Q: What does MACE-MPA-0 (machine-learned potential) give for neutral V_{N} (next to 2 Ga and 2 In) in In2GaN3 (indium gallium nitride) (C2221, No. 20) (24-site supercell, all Δμ = 0 relative to the elemental phases)?
A: The formation energy E_f is 1.8 eV.

Q: What does DFT-PBEsol give for Hf2TiIrO8 (hafnium titanium iridium oxide) (Cmm2, No. 35) (remark: doubtful; without LO-TO splitting)?
A: The maximum zone-center phonon frequency (no LO-TO splitting) is 781 cm-1.

Task: estimate the r2SCAN+rVV10 result for neutral V_{Zn} in ZnCd2S2Te (Cm, No. 8) (36-atom supercell) (remark: doubtful).
Answer: total spin magnetic moment of the cell 0.230 Bohr magnetons and largest atomic spin magnetic moment 0.036 Bohr magnetons

Q: What does CAM-B3LYP give for As_{Te} (6-fold site) in Te4O9 (R-3, No. 148) (substituted fraction x = 1/8)?
A: The calculated widest gap in the density of states around E_F is 4.431 eV and the calculated gap between the highest occupied and lowest unoccupied levels is 0.000 eV.

Task: estimate the DFT-r2SCAN result for neutral H_{i} in intermetallic La6RuPt2Pd (R3, No. 146) (30-atom supercell).
Answer: max. displacement of host atoms 0.117 Å

Q: What does DFT-r2SCAN give for the (11-20) face of Hf4GePN2 (P-6m2, No. 187) (slab thickness = 6.6 Å)?
A: The DOS near E_F (about ±0.2 eV) is 0.521 states/eV per atom.

Q: What does PET-OMAD-S (machine-learned potential) give for the (1 0 0) face of ordered Cd0.8Zn0.2S (Imm2, No. 44) (slab thickness = 6.1 Å)?
A: The γ_surf is 0.5 J/m^2.

Task: estimate the BEEF-vdW result for Sr3As2P (P-62m, No. 189) (remark: doubtful: the gap is so narrow that the bands may be inverted).
Answer: directional harmonic mean hole mass ⟨1/m_h*⟩⁻¹ 0.589 mₑ

Task: estimate the SevenNet-0 (machine-learned potential) result for intermetallic Ni7Zn3 (C2/m, No. 12) (remark: without LO-TO splitting).
Answer: maximum zone-center phonon frequency (no LO-TO splitting) 264 cm-1

Q: What does DFT-HSE06 give for a (001) slab of intermetallic Y3Cu2Zn4 (thickness ≈ 8 Å, indices referred to the ordered cell, Lu substituted for the outermost Y)?
A: The DOS near E_F (about ±0.2 eV) is 0.727 states/eV per atom.

Q: What does MN15-L give for Al2GaPdIr2Ta3 (Amm2, No. 38)?
A: The DOS near E_F (about ±0.4 eV) is 0.466 states/eV per atom.

Q: What does DFT-HSE06 give for the (0 1 0) face of In2AgSbTe2 (Cmc21, No. 36) (slab thickness = 11.8 Å)?
A: The electron affinity is 3.9 eV.

Q: What does SevenNet-l3i5 (machine-learned potential) give for Cs2TlMnCl6 (cesium thallium manganese chloride) (Fm-3m, No. 225)?
A: The minimum optical phonon frequency ω_min at the Γ point (imaginary modes negative) is 15.11 cm-1.

In experiments on Zr2Si (I4/mcm), a = 6.604, c = 5.314 Å (powder, Debye-Scherrer X-ray diffraction).
Task: estimate the DFT-r2SCAN result for dizirconium silicide (I4/mcm, No. 140).
Answer: lattice parameter along the a axis 6.629 Å and c 5.298 Å

Q: What does SOGGA give for Bi_{Ta} (next to 2 Mo, 2 Ta and 4 W) in intermetallic Ta3W3Mo2 (Amm2, No. 38) (substituted fraction x = 1/12)?
A: The DOS near E_F (about ±0.4 eV) is 0.595 states/eV per atom.

Q: What does DFT-r2SCAN give for Pb_{Sn} in intermetallic TiPt6Sn (P4/mmm, No. 123) (substituted fraction x = 1/4)?
A: The DOS near E_F (about ±0.4 eV) is 0.411 states/eV per atom.